{"compound": "Ca2H2ClBr", "space_group": "P4mm", "system": "-1% biaxial strain in the (001) plane", "method": "PBE", "theoretical energy gap [eV]": 3.97}
{"compound": "Ge3Si7", "space_group": "R3m", "system": "+1.6% biaxial strain in the (010) plane", "method": "GW (G0W0 from PBE)", "theoretical energy gap [eV]": 0.73, "observed": "Si0.70Ge0.30 (alloy, amorphous): optical gap 1.5 eV (film, hydrogenated (a-Si1-xGex:H))"}
{"compound": "TiHfSrBaO6", "space_group": "Pmmm, No. 47", "method": "LDA", "theoretical energy gap [eV]": 2.29}
{"compound": "wurtzite cadmium selenide", "space_group": "P63mc, No. 186", "system": "uniaxial [0001] strain of +3%, laterally clamped", "method": "HSE06@PBE", "theoretical energy gap [eV]": 1.31, "observed": "unstrained CdSe (P63mc): band gap 1.8 eV (0 K)"}
{"compound": "perovskite potassium tantalate", "system": "+1.6% biaxial strain parallel to (111)", "method": "PBEsol", "theoretical energy gap [eV]": 1.96, "observed": "unstrained KTaO3 (Pm-3m): band gap 3.6 eV (powder, diffuse reflectance absorption spectroscopy)"}
{"compound": "lithium bismuth niobium oxide (Li2BiNbO6)", "space_group": "R-3, No. 148", "method": "GW (G0W0 from PBE)", "theoretical energy gap [eV]": 2.23}
{"compound": "intermetallic RhCuAl4", "space_group": "P4/mmm, No. 123", "method": "TPSS", "theoretical energy gap [eV]": 0.00}
{"compound": "potassium scandium hafnium oxide (KScHf2O6)", "space_group": "Amm2, No. 38", "method": "PBEsol", "theoretical energy gap [eV]": 3.41}
{"compound": "TiHf3CN3", "space_group": "P4mm, No. 99", "system": "+2% biaxial strain parallel to (110)", "method": "MS2", "theoretical energy gap [eV]": 0.00}
{"compound": "strontium lead zirconium oxide (SrPbZr2O6)", "space_group": "Pmm2, No. 25", "system": "-0.8% biaxial strain parallel to (010)", "method": "r2SCAN", "theoretical energy gap [eV]": 3.81}
{"compound": "barium cadmium fluoride (Ba3CdF8)", "space_group": "Pm, No. 6", "system": "uniaxial [100] strain of -1.2%", "method": "HSE06@PBE", "theoretical energy gap [eV]": 6.93}
{"compound": "Cu2PbO2", "space_group": "C2/c", "system": "-2.25% biaxial strain in the (001) plane", "method": "GLLB-SC", "theoretical energy gap [eV]": 2.35, "observed": "unstrained Cu2PbO2 (C2/c): band gap 1.7 eV (powder, optical measurement)"}
{"compound": "3C-silicon carbide", "method": "PBE+D3(BJ)", "theoretical energy gap [eV]": 1.35, "observed": "band gap 2.4 eV (3C, 300 K)"}
{"compound": "cadmium mercury fluoride (Cd2HgF6)", "space_group": "C2/m, No. 12", "method": "PBE", "theoretical energy gap [eV]": 2.06}
{"compound": "scandium indium oxide (ScIn3O6)", "space_group": "R3, No. 146", "system": "uniaxial [0001] strain of -3%", "method": "PBEsol", "theoretical energy gap [eV]": 2.11}
{"compound": "Sn4SSeTe2", "space_group": "P2/m, No. 10", "system": "+3% biaxial strain in (001), no Poisson relaxation", "method": "PBE0", "theoretical energy gap [eV]": 0.66}
{"compound": "calcium zirconium oxide (Ca3Zr2O7)", "space_group": "I4/mmm, No. 139", "method": "SCAN", "theoretical energy gap [eV]": 3.60}
{"compound": "SiGe", "space_group": "P-6m2, No. 187", "system": "-0.5% biaxial strain parallel to (10-10)", "method": "MS2", "theoretical energy gap [eV]": 0.74, "observed": "Si0.5Ge0.5 (alloy, amorphous): optical gap 1.43 eV (film, hydrogenated a-Si,Ge:H, about 50 at.% Ge, magnetron sputtered, Tauc plot)"}
{"compound": "niobium zirconium silicide (NbZr3Si4)", "space_group": "Pmmm, No. 47", "method": "SCAN", "theoretical energy gap [eV]": 0.00}
{"compound": "Bi2Sb4SeTe8", "space_group": "Cm, No. 8", "method": "PBE0@PBE", "theoretical energy gap [eV]": 1.00}
{"compound": "titanium diselenide (TiSe2)", "system": "two-dimensional crystal, +0.5% equibiaxial in-plane strain", "method": "revPBE", "theoretical energy gap [eV]": 0.00}
{"compound": "Hf3ZrO8", "space_group": "Amm2", "system": "+1.5% biaxial strain in the (001) plane", "method": "HSE06@PBE", "theoretical energy gap [eV]": 6.10}
{"compound": "anatase (titanium dioxide)", "system": "-0.5% biaxial strain parallel to (110)", "method": "RPBE", "theoretical energy gap [eV]": 2.06, "observed": "unstrained TiO2 (anatase, I41/amd): band gap 3.2 eV (bulk value)"}
{"compound": "TaFeO2Te2", "space_group": "P2/m, No. 10", "method": "LAK", "theoretical energy gap [eV]": 0.00}